Relaxed structures from a DFT study of interstitial Pd in CdS (F-43m)

They can include metastable forms and reference structures, such as a clean host or a free molecule. Learned potentials proposed many of the starting structures, and made any amorphous part.

A periodic cell (Cd27PdS27, charge +1, net moment 1 μB), relaxed in DD-RSH-CAM with forces of up to 0.10 eV/Å left:
55
Lattice="-8.8163 0 8.8163 0 8.8163 8.8163 -8.8163 8.8163 0" pbc="T T T"
Cd -2.882 2.905 0.036
Cd -5.891 5.912 0.071
Cd -2.892 0.036 2.888
Cd -0.065 2.894 2.874
Cd -8.796 5.892 2.936
Cd -5.898 8.815 2.94
Cd -5.876 2.959 2.951
Cd -2.963 5.89 2.951
S -4.42 4.419 4.42
S -7.357 7.357 4.42
S -10.302 10.284 4.423
Cd -5.89 0.071 5.9
Cd -8.798 2.944 5.885
Cd -2.962 2.959 5.883
Cd -11.566 5.905 5.896
Cd -5.888 5.892 5.884
Cd -0.092 5.901 5.889
Cd -8.812 8.831 5.88
Cd -2.947 8.809 5.885
Cd -5.87 11.594 5.904
S -7.356 4.42 7.355
S -10.263 7.397 7.399
S -4.424 7.356 7.356
S -13.227 10.301 7.364
S -7.378 10.285 7.388
S -10.305 13.219 7.359
Cd -5.899 2.947 8.808
Cd -8.812 5.885 8.822
Cd -2.948 5.893 8.801
Cd -5.878 8.826 8.82
Cd -0.013 8.823 8.814
Cd -11.771 8.856 8.847
Cd -8.844 11.784 8.846
S -10.301 4.433 10.288
S -13.224 7.366 10.302
S -7.386 7.391 10.283
S -16.17 10.279 10.28
S -10.302 10.31 10.309
S -4.414 10.292 10.289
S -13.216 13.21 10.265
S -7.346 13.222 10.294
S -10.287 16.147 10.283
Cd -5.861 5.925 11.574
Cd -8.845 8.856 11.778
Cd -11.768 11.781 11.775
S -10.307 7.361 13.216
S -13.218 10.263 13.212
S -7.346 10.296 13.223
S -16.235 13.223 13.198
S -10.254 13.215 13.215
S -13.215 16.162 13.264
Pd -14.496 14.39 14.393
S -10.287 10.283 16.15
S -13.205 13.252 16.191
S -16.175 16.164 16.162

A periodic cell (Cd27PdS27, charge +1, atomic moments summing to 0.8 μB), relaxed in r2SCAN:
55
Lattice="-8.8163 0 8.8163 0 8.8163 8.8163 -8.8163 8.8163 0" pbc="T T T"
Cd -0.028 0.028 0.028
Cd -2.903 2.918 0.049
Cd -5.92 5.919 0.055
Cd -2.903 0.05 2.882
Cd -0.049 2.918 2.883
Cd -8.798 5.891 2.939
Cd -5.893 8.801 2.939
Cd -5.903 2.965 2.969
Cd -2.968 5.902 2.969
S -4.428 4.418 4.424
S -7.361 7.353 4.427
S -10.301 10.297 4.423
Cd -11.56 5.938 5.838
Cd -5.919 0.04 5.908
Cd -8.805 2.936 5.901
Cd -2.968 2.963 5.886
Cd -5.893 5.892 5.892
Cd -0.048 5.919 5.91
Cd -8.83 8.824 5.878
Cd -2.939 8.805 5.901
Cd -5.928 11.563 5.859
S -13.229 10.281 7.347
S -10.291 13.218 7.347
S -7.357 4.413 7.363
S -10.283 7.384 7.396
S -4.422 7.35 7.365
S -7.393 10.271 7.394
Cd -5.891 2.93 8.794
Cd -8.822 5.877 8.821
Cd -2.933 5.887 8.793
Cd -5.88 8.819 8.825
Cd -11.784 8.855 8.85
Cd -8.855 11.782 8.849
S -13.2 13.19 10.246
S -10.309 4.437 10.305
S -13.23 7.352 10.297
S -7.395 7.382 10.282
S -16.16 10.29 10.3
S -10.305 10.299 10.309
S -4.438 10.3 10.303
S -7.358 13.221 10.296
S -10.297 16.146 10.299
Cd -5.871 5.884 11.553
Cd -8.851 8.848 11.782
Cd -11.773 11.769 11.783
S -10.299 7.355 13.235
S -13.212 10.241 13.215
S -7.361 10.289 13.235
S -10.247 13.201 13.213
S -16.201 13.256 13.223
S -13.27 16.181 13.225
Pd -14.271 14.253 14.347
S -10.299 10.29 16.174
S -13.234 13.24 16.224
S -16.197 16.19 16.198
